Task: estimate the r2SCAN+U result for tetragonal FeCr2O4.
Answer: calculated electronic band gap 1.94 eV
When FeCr2O4 (Fddd) is measured, the band gap is 2.5 eV (single crystal, 10 K, optical conductivity onset from reflectivity).

Q: What does r2SCAN+rVV10 give for triclinic MnFe2Cl7 (space group No. 1)?
A: The cell volume per atom is 21.1 Å³ per atom.